First-principles data

Experimentally, Mg2Pb (Fm-3m) has a = 6.85 Å (antifluorite) and a density of 5.1 g/cm³ (antifluorite). At the GGA-PBEsol level, Mg2Pb (Fm-3m) shows a unit-cell edge length a of 6.827 Å, a theoretical density of 5.339 g/cm³ and an avg. NN distance r_NN of 2.956 Å.
According to GGA-PBE, NdTiO2S (P4/mmm) has a theoretical density of 5.603 g/cm³, an avg. NN distance r_NN of 2.235 Å, a unit-cell edge length a of 3.972 Å, a lattice constant c of 4.812 Å and a Nd-site bond length averaged over the 12 nearest neighbours of 3.016 Å.
At the GGA-PBEsol level, ordered Ge0.5Si0.5C (P3m1) (remark: without LO-TO splitting) shows a top zone-centre optical mode of 853 cm⁻¹.
At the LDA level, GeSi2 (C2/m) shows a computed bandgap of 0.49 eV.
Experimentally, GaN (F-43m) has a highest zone-centre phonon of 552 cm⁻¹. According to GGA-PBEsol, zinc-blende gallium nitride (F-43m) (remark: without LO-TO splitting) has a top zone-centre optical mode of 537 cm⁻¹.
At the PET-OMat-S (machine-learned potential) level, InNi2Sn (Fm-3m) (+1% (001) biaxial strain) shows a V/N of 15.9 Å3/atom.
At the GGA-PBE level, RhAuPb4 (I422) (+0.8% uniaxial strain along [110]) shows a mean density of states in a window of roughly ±0.2 eV centred on E_F of 0.515 states/eV per atom, a strain energy of 0.298 meV/atom and an applied uniaxial stress (σ > 0 for tension) of 0.404 GPa.
At the GGA-PBEsol level, CoCuNi6 (P4/mmm) (under uniaxial strain of -0.8% in the [001] direction) (remark: doubtful) shows an applied uniaxial stress (σ > 0 for tension) of -1.453 GPa.
At the GGA-PBEsol level, ordered In0.5Al0.5Sb (I-42d) (+1% (001) biaxial strain) shows a lowest zone-center optical phonon frequency (negative if imaginary) of 45.78 cm⁻¹.
At the GGA-PBEsol level, MnP-type platinum monogermanide (Pnma) shows a mean density of states in a window of roughly ±0.2 eV centred on E_F of 0.266 states/eV per atom.
At the GGA-PBE level, CrNbS4 (P-6m2) (-0.5% (0001) biaxial strain) (remark: doubtful) shows a mean density of states in a window of roughly ±0.2 eV centred on E_F of 0.459 states/eV per atom.
According to GGA-PBE, ordered Hf0.25Zr0.25Ti0.5W2 (P3m1) (-2.4% (0001) biaxial strain) has a unit-cell edge length a of 5.253 Å, a lattice constant c of 8.809 Å, a theoretical density of 14.48 g/cm³, an avg. NN distance r_NN of 2.762 Å, a min. Hf–1NN distance of 3.083 Å and a largest Hf–ligand distance in the first coordination shell of 3.344 Å.
At the GGA-PBE level, orthorhombic tungsten phosphide (+1.5% (001) biaxial strain) shows a largest P–ligand distance in the first coordination shell of 2.876 Å and an ε_⊥ (normal to the (001) plane) of -1.165 %.
At the GGA-PBE level, V3InN4 (Pm-3m) (remark: not the ground state) shows a magnetic moment per atom of 0.50 μB/atom.
According to GGA-PBEsol, C5Ge2Pb3Si4 (Cm) has a V/N of 16.7 Å3/atom.
At the PW91 level, Hf2N5Ta3 (R-3m) (remark: doubtful: it includes the strain energy of another functional's geometry) shows an enthalpy of formation of -1.43 eV/atom.